Calculated properties

Task: estimate the PBEsol result for BiO$_{3}$Ti (space group Pm$\bar{3}$m).
Answer: volume 12.1 Å³/atom

Task: estimate the MACE-MPA-0+D3(BJ) (machine-learned potential) result for Cd$_{3}$S$_{2}$Se$_{2}$Zn (space group Cmm2).
Answer: volume 25.4 Å³/atom

Task: estimate the optB88-vdW result for GeO$_{4}$Ti (space group Cmmm) (ε$_{biax}$ = +1.6% in the (001) plane).
Answer: volume 10.5 Å³/atom

Task: estimate the PBEsol result for MoO$_{6}$W (space group P2$_{1}$) (-3% [010] uniaxial strain).
Answer: volume 13.6 Å³/atom

Task: estimate the r²SCAN+D3(BJ) result for Br$_{2}$Hg (space group P4$_{2}$/nmc) (ε$_{biax}$ = -3% in the (001) plane).
Answer: volume 32.6 Å³/atom
As measured, unstrained Br2Hg (Cmc21) has a volume of 32.73 Å³/atom (diffraction).

Q: What does r2SCAN give for BaO$_{6}$SrZr$_{2}$ (space group Cmcm)?
A: The volume is 14.4 Å³/atom.

Task: estimate the PET-OMAD-S+D3(BJ) (machine-learned potential) result for HgSSeZn (space group R3m) (ε$_{biax}$ = -0.5% in the (0001) plane).
Answer: volume 22.9 Å³/atom

Q: What does PBE+U give for B$_{3}$CaCrO$_{7}$ (space group Cmme)?
A: The volume is 9.1 Å³/atom.

Task: estimate the SevenNet-0 (machine-learned potential) result for Al$_{2}$GaInN$_{4}$ (space group P3m1).
Answer: volume 12.2 Å³/atom

Task: estimate the PBE+D3(BJ) result for CdS$_{2}$Zn (space group P3m1).
Answer: volume 22.4 Å³/atom

Task: estimate the PBE+D3(BJ) result for SSeTi (space group P$\bar{3}$m1).
Answer: volume 19.2 Å³/atom

Q: What does PBE+D3(BJ) give for B$_{2}$C$_{2}$HgLi (space group P$\bar{3}$m1) (P = 8 GPa)?
A: The volume is 9.5 Å³/atom.